Calculated properties

GeSiO4 in Imm2 (at 2.5 GPa) was studied in r²SCAN, where its lattice constant a equals 5.398 Å, its lattice constant b equals 8.413 Å, its lattice constant c equals 9.288 Å, its density equals 2.594 g/cm³, its mean distance to the nearest neighbour equals 1.627 Å and its shortest distance from O to its first shell of neighbours equals 1.591 Å. Within PBE+D3(BJ), Na5SbF2 in P4/mmm (at 12 GPa) is found to have a lattice constant a of 4.314 Å, a lattice constant c of 6.852 Å, a density of 3.577 g/cm³, a mean distance to the nearest neighbour of 2.267 Å and a mean distance from the Sb site to its 12 nearest neighbours of 2.988 Å. La4CoZn in F-43m was studied in PBE, where its lattice constant a equals 13.90 Å. YSc2InN4 in R-3m was studied in r²SCAN, where its lattice constant a equals 3.299 Å, its lattice constant c equals 31.97 Å, its density equals 5.781 g/cm³ and its mean distance to the nearest neighbour equals 2.302 Å. tetragonal K2SnCl6 in P4/mnc (+3.6% biaxial strain in the (001) plane) was studied in PBE, where its lattice constant a equals 7.461 Å, its lattice constant c equals 10.21 Å, its density equals 2.393 g/cm³, its mean distance to the nearest neighbour equals 2.660 Å, its shortest distance from Sn to its first shell of neighbours equals 2.463 Å and its longest distance from Sn to its first shell of neighbours equals 2.485 Å. Experiment gives unstrained K2SnCl6 (P4/mnc) a = 7.058, c = 9.978 Å (diffraction). Experiment gives unstrained K2SnCl6 (cubic, Fm-3m) a density of 2.71 g/cm³. Within PBEsol, CoNiGeSi in Pm is found to have a lattice constant a of 5.243 Å, a lattice constant b of 3.208 Å, a lattice constant c of 5.835 Å, a density of 7.389 g/cm³, a mean distance to the nearest neighbour of 2.282 Å and a β of the conventional cell of 90.27 °. CdZnTe2 in R3m was studied in PBE, where its lattice constant a equals 4.519 Å, its lattice constant c equals 22.27 Å, its density equals 5.478 g/cm³, its mean distance to the nearest neighbour equals 2.726 Å, its shortest distance from Zn to its first shell of neighbours equals 2.674 Å and its longest distance from Zn to its first shell of neighbours equals 2.734 Å. Within PBE, Ga2S2Se in Imm2 (+2.4% biaxial strain in the (100) plane) is found to have a lattice constant a of 3.738 Å, a lattice constant b of 11.91 Å, a lattice constant c of 5.629 Å, a density of 3.745 g/cm³, a mean distance to the nearest neighbour of 2.373 Å and a shortest distance from Ga to its first shell of neighbours of 2.372 Å.